orthorhombic Na2Si2O5 (Ccc2) by HSE06@PBE => calculated smallest valence-to-conduction band gap at the same k-point 6.386 eV
wurtzite MgTe, -3% biaxial strain in the (0001) plane by HSE06@PBE => calculated smallest valence-to-conduction band gap at the same k-point 3.229 eV [experiment: unstrained MgTe (β, wurtzite, P63mc): band gap = 3.49 eV (direct)]
monoclinic In2Ga3AlP6 (Cm) by DFT (PBE) => calculated smallest valence-to-conduction band gap at the same k-point 0.952 eV
monoclinic NaBiZrTiO6 (Cm) by WC => calculated smallest valence-to-conduction band gap at the same k-point 3.131 eV
Cd3Pb2SiCl18, isolated sheet, on the lattice of Zn3Pb2SiCl18 by HSE06@PBE => calculated smallest valence-to-conduction band gap at the same k-point 2.753 eV
rhombohedral NaNbO3 (R3m) by HSE06 hybrid DFT => calculated smallest valence-to-conduction band gap at the same k-point 4.790 eV [experiment: NaNbO3 (Pbcm): smallest direct gap = 4.45 eV (295 K, spectroscopic ellipsometry)]
rhombohedral CdSiO3 (R-3c) by GW (G₀W₀@PBEsol) => calculated smallest valence-to-conduction band gap at the same k-point 4.015 eV [experiment: CdSiO3 (P21/c): band gap = 5.1 eV (powder, 10 K, synchrotron UV-VUV luminescence excitation edge)]
orthorhombic Ta2O5 (Cmmm), +1% biaxial strain in the (100) plane by HSE06@PBE => calculated smallest valence-to-conduction band gap at the same k-point 4.499 eV [experiment: unstrained Ta2O5 (Amm2): band gap = 4.0 eV (powder, diffuse reflectance)]
Sc4InN5 (C2/m), -0.5% uniaxial strain along [010] by DFT (PBE) => calculated smallest valence-to-conduction band gap at the same k-point 1.354 eV
cubic SrTiO3 (Pm-3m), +2% uniaxial strain along [001] by GW (G₀W₀@PBE) => calculated smallest valence-to-conduction band gap at the same k-point 3.536 eV [experiment: unstrained SrTiO3 (cubic perovskite, Pm-3m): smallest direct gap = 3.75 eV (Γ-Γ)]
CaPbZr2O6 (Pmm2), at 2.5 GPa by HSE06@PBE => calculated smallest valence-to-conduction band gap at the same k-point 4.657 eV
rock salt NaBr by HSE06 hybrid DFT => calculated smallest valence-to-conduction band gap at the same k-point 5.274 eV [experiment: band gap = 7.5 eV (NaCl structure)]
orthorhombic SrBaZr2O6 (Pmm2) by DFT (PBE) => calculated smallest valence-to-conduction band gap at the same k-point 3.510 eV
Ca2ScVO6 (I4/m), +1% biaxial strain in the (001) plane by HSE06 hybrid DFT => calculated smallest valence-to-conduction band gap at the same k-point 2.868 eV
rhombohedral ordered In0.5Al0.5Sb (R3m), at 4 GPa by LAK => calculated smallest valence-to-conduction band gap at the same k-point 1.314 eV
Y2Sc5GaN8 (C222) by optB86b-vdW => calculated smallest valence-to-conduction band gap at the same k-point 0.353 eV
Zr2S3Se, sheet by HSEsol => calculated smallest valence-to-conduction band gap at the same k-point 1.486 eV
orthorhombic tridymite (SiO2) (C2221) by PBE0 => calculated smallest valence-to-conduction band gap at the same k-point 8.096 eV [experiment: SiO2 (P42/mnm): optical gap = 8.75 eV (single crystal, 290 K, optical absorption threshold)]
monoclinic MgCdZn2O4 (Pm), +1.6% biaxial strain in the (001) plane by DFT (PBE) => calculated smallest valence-to-conduction band gap at the same k-point 0.738 eV
Mo4SSe7 (P3m1) by HSE06@PBE => calculated smallest valence-to-conduction band gap at the same k-point 1.476 eV
hexagonal SnO2 (P6222) by HSE06@PBE => calculated smallest valence-to-conduction band gap at the same k-point 3.908 eV [experiment: SnO2 (rutile, P42/mnm): band gap = 3.8 eV (powder, UV-vis-NIR diffuse reflectance)]
orthorhombic IrSbSe (Pca21) by DFT (PBE) => calculated smallest valence-to-conduction band gap at the same k-point 1.319 eV
ordered W0.5Mo0.5S2, isolated sheet by HSE06@PBE => calculated smallest valence-to-conduction band gap at the same k-point 2.288 eV
trigonal ScGeBi3Se7 (P3m1) by HSE06 hybrid DFT => calculated smallest valence-to-conduction band gap at the same k-point 1.122 eV
trigonal ordered AlP0.5As0.5 (P3m1), on the lattice of Ga2PAs by PBE+D4 => calculated smallest valence-to-conduction band gap at the same k-point 2.192 eV
Si6Ge5Sn (Cm) by HSE06 hybrid DFT => calculated smallest valence-to-conduction band gap at the same k-point 0.910 eV
matlockite-type SrFCl by HSE06@PBE => calculated smallest valence-to-conduction band gap at the same k-point 7.335 eV
trigonal Li2ZrN2 (P-3m1), +3% uniaxial strain along [11-20], other dimensions held by HSE06@PBE => calculated smallest valence-to-conduction band gap at the same k-point 3.709 eV
cubic NaI (Fm-3m), at 4 GPa by GW (G₀W₀@PBE) => calculated smallest valence-to-conduction band gap at the same k-point 6.046 eV [experiment: NaI (Fm-3m) at ambient pressure: band gap = 5.96 eV (from Wannier series limit, n=1 and 2 lines, optical exciton series)]
tetragonal ordered CdS0.5Se0.5 (P-4m2), -3.6% biaxial strain in the (001) plane by HSE06@PBE => calculated smallest valence-to-conduction band gap at the same k-point 1.455 eV
hexagonal CsF (P63/mmc) by GW (G₀W₀@LDA) => calculated smallest valence-to-conduction band gap at the same k-point 7.687 eV
Ga3AlP2As2 (Amm2) by HSE06@PBE => calculated smallest valence-to-conduction band gap at the same k-point 1.804 eV